Calculated properties

Formula, Symmetry, Case, Functional, Remark, Result, experiment
Ti₄Mg₂CN (112̄0) surface, P3̄m1, 7.6 Å thick film, HSE06, -, N(E) within ~0.2 eV of E_F 0.505 states/eV per atom, -
Sn₂CuPdLa, P2₁/m, -, PET-OMat-S (machine-learned potential), -, atomic volume 22.6 A^3/atom, -
AlZrSc (100) surface, I4mm, 11.0 Å thick film, r²SCAN, -, N(E) within ~0.2 eV of E_F 0.954 states/eV per atom, -
hafnium oxide (HfO₂), C2/m, "(100) surface, 10.3 Å thick film", PET-OMAD-S (machine-learned potential), -, E_surf 1.11 J/m^2, -
In2AlGaSSe3, Pm, -, LDA, doubtful: it includes the strain energy of another functional's geometry, E_form -0.60 eV atom⁻¹, -
indium(III) telluride (In₂Te₃), C2/m, -, r2SCAN+D3(BJ)-ATM, -, atomic volume 36.2 A^3/atom, In2Te3 (F-43m): volume 35.18 Å³/atom (diffraction)
ZrScBa₂O₆, Fm3̄m, "Hf_Zr center, substituted fraction x = 1/4", PBEsol, -, N(E) within ~0.4 eV of E_F 0.716 states/eV per atom, -
Pd3Sn2S2, I213, "neutral Sn vacancy, 28-atom cell", HSE06, "doubtful: the cells may differ in a second way, such as a distortion that only some of them made, so their differences needn't come from the stated change", N(E) within ~0.4 eV of E_F 0.266 states/eV per atom, -
ferroelectric LiTaO3, R3c, -, r2SCAN+SOC, -, theoretical maximum bandgap in the neighbourhood of the Fermi energy 4.235 eV; theoretical E_LUMO − E_HOMO 4.235 eV, band gap 4.7 eV
α-zinc phosphide, -, -, LDA, -, theoretical E_LUMO − E_HOMO 0.174 eV, -
K4Cu2SbBi, Amm2, "Se substituting for Sb, 1 in 4", r2SCAN+rVV10, doubtful: it includes the strain energy of another functional's geometry, ΔE_sub -0.54 eV, -
Zr₃ScN, Pm3̄m, "V_Zr[0] center, vs. pure elements, 35 atoms/cell", LDA, doubtful: it includes the strain energy of another functional's geometry, formation energy E_f 3.61 eV, -